{"formula": "GeS2SiZr2", "sg": "P-4m2, no. 115", "xc": "PET-OMat-S (machine-learned potential)", "remark": "without LO-TO splitting", "highest zone-center phonon [cm⁻¹]": 310}
{"formula": "rock-salt CTh", "sg": "Fm-3m, no. 225", "xc": "r2SCAN meta-GGA", "density [g/cm³]": 10.51, "mean distance to the nearest neighbour [Å]": 2.681, "lattice constant a [Å]": 5.363, "mean distance from the C site to its 6 nearest neighbours [Å]": 2.681, "observed": "density = 10.67 g/cm³ (NaCl type, x-ray), a = 5.346 Å (fcc)"}
{"formula": "Li2MnNa2O4", "sg": "Cmcm, no. 63", "xc": "PBE+U", "lattice constant a [Å]": 8.959, "lattice constant b [Å]": 7.823, "lattice constant c [Å]": 6.472}
{"formula": "Na2MnGeS4", "sg": "I-42m", "case": "-3.6% biaxial strain in the (110) plane, other dimensions held", "xc": "DFT (PBEsol)", "magnetic moment [μB per atom]": 0.00}
{"formula": "HfNb3N4", "sg": "R-3m", "case": "at 6 GPa", "xc": "DFT (PBEsol)", "volume [Å³ per atom]": 10.5}
{"formula": "AuClTe2", "sg": "Cmcm, no. 63", "case": "+1% uniaxial strain along [100]", "xc": "DFT (PBE)", "longest distance from Cl to its first shell of neighbours [Å]": 3.671, "mean transverse strain [%]": -0.305}
{"formula": "GeO2Zn", "sg": "C2/m, no. 12", "case": "at 3 GPa", "xc": "rev-vdW-DF2", "volume [Å³ per atom]": 11.6}
{"formula": "ZrSi2N4", "sg": "R3m", "xc": "r2SCAN meta-GGA", "computed smallest direct gap [eV]": 2.625}
{"formula": "As5Ga4In3Sb2", "sg": "R3m, no. 160", "xc": "PET-OMAD-S (machine-learned potential)", "elastic constant C44 [GPa]": 23.49, "Poisson's ratio (Hill average)": 0.284, "Vickers hardness (empirical estimate) [GPa]": 3.933, "longitudinal speed of sound in a polycrystal [km/s]": 3.963, "transverse speed of sound in a polycrystal [km/s]": 2.176, "elastic Debye temperature [K]": 241.4}
{"formula": "α-Zr", "sg": "P63/mmc", "case": "+1% biaxial strain in the (10-10) plane", "xc": "MACE-MPA-0 (machine-learned potential)", "volume [Å³ per atom]": 23.7, "observed": "unstrained Zr (P63/mmc): volume = 23.28 Å³/atom (diffraction)"}
{"formula": "FeNaO6Sn2", "sg": "C2/c, no. 15", "case": "-1.6% biaxial strain in the (001) plane", "xc": "r2SCAN meta-GGA", "remark": "not the ground state", "lattice constant a [Å]": 11.33, "lattice constant b [Å]": 8.841, "lattice constant c [Å]": 5.852, "density [g/cm³]": 5.015, "mean distance to the nearest neighbour [Å]": 2.010, "shortest distance from Fe to its first shell of neighbours [Å]": 2.008}
{"formula": "Hf4Si6Ta5Zr", "sg": "P3, no. 143", "case": "+2.4% biaxial strain in the (0001) plane", "xc": "DFT (PBEsol)", "lattice constant a [Å]": 7.859, "lattice constant c [Å]": 5.268, "density [g/cm³]": 11.07, "mean distance to the nearest neighbour [Å]": 2.679, "shortest distance from Ta to its first shell of neighbours [Å]": 2.628, "longest distance from Ta to its first shell of neighbours [Å]": 2.891}
{"formula": "PbSb2Sn", "sg": "R3m, no. 160", "xc": "MACE-MPA-0 (machine-learned potential)", "volume [Å³ per atom]": 32.2}
{"formula": "Cs4S3Si3", "sg": "Fmm2, no. 42", "xc": "DFT (PBEsol)", "formation energy [eV per atom]": -0.55}
{"formula": "MnFePd3Ni3", "sg": "P-4m2", "case": "+1% uniaxial strain along [110]", "xc": "DFT-LDA", "density of states within about 0.2 eV of the Fermi level [states/eV per atom]": 0.782, "spin polarisation near the Fermi level [%]": -44.93, "largest spin moment on one atom [μB]": 3.433}
{"formula": "AlGa3N4", "sg": "Pm, no. 6", "xc": "HSE06@PBE", "computed band gap [eV]": 3.47, "observed": "Al0.25Ga0.75N (alloy, amorphous): optical gap = 4.1 eV (film, from transmission cutoff near 300 nm, UV-visible transmission)"}
{"formula": "GeNi8Si7", "sg": "Pm, no. 6", "xc": "LAK", "density of states within about 0.4 eV of the Fermi level [states/eV per atom]": 0.264}
{"formula": "cubic AlCs3F6", "case": "+2% uniaxial strain along [111], other dimensions held", "xc": "r2SCAN meta-GGA", "computed smallest direct gap [eV]": 7.251}
{"formula": "AuSe2Y", "sg": "P3m1, no. 156", "xc": "DFT (PBEsol)", "volume [Å³ per atom]": 26.0}
{"formula": "wurtzite FLi", "sg": "P63mc, no. 186", "case": "+2% biaxial strain in the (11-20) plane", "xc": "DFT (PBEsol)", "strain normal to the (11-20) plane [%]": -1.935}
{"formula": "tetragonal P2Zn3", "xc": "HSE06@PBE", "computed band gap [eV]": 1.02, "observed": "band gap = 1.5 eV"}
{"formula": "InN3ScY", "sg": "Imm2, no. 44", "xc": "DFT (PBEsol)", "formation energy [eV per atom]": -1.24}
{"formula": "Ba3O9Ti2Zr", "sg": "Cmmm, no. 65", "xc": "DFT (PBE)", "formation energy [eV per atom]": -3.15}
{"formula": "S8Sn2TiZr", "case": "sheet", "xc": "DFT (PBE)", "electron affinity [eV]": 6.30}
{"formula": "CdHgZnS3", "sg": "P3m1", "xc": "DFT (PBE)", "bulk modulus [GPa]": 56}
{"formula": "chalcopyrite AlLiTe2", "xc": "DFT (PBE)", "computed band gap [eV]": 2.44}
{"formula": "C3N3Nb4Ta2", "sg": "P3m1, no. 156", "xc": "MACE-MPA-0 (machine-learned potential)", "formation energy [eV per atom]": -0.78}
{"formula": "Cr3Na3O8V", "sg": "C2/m, no. 12", "xc": "r2SCAN meta-GGA", "magnetic moment [μB per atom]": 0.13}
{"formula": "AlGaNP", "sg": "Pmm2, no. 25", "xc": "DFT (PBE)", "lowest optical phonon at the zone centre (negative if imaginary) [cm⁻¹]": 148.1}
{"formula": "O4TiZr", "sg": "P2/c, no. 13", "case": "-1% biaxial strain in the (010) plane", "xc": "DFT (PBE)", "remark": "doubtful", "hole mass (harmonic mean over directions) [m_e]": 1.694}
{"formula": "MoSe2Te2W", "sg": "P-6m2, no. 187", "case": "+2.25% uniaxial strain along [1-100]", "xc": "rVV10", "volume [Å³ per atom]": 24.2}
{"formula": "Ti3C2 MXene", "sg": "P63/mmc", "xc": "DFT (PBEsol)", "volume [Å³ per atom]": 12.0}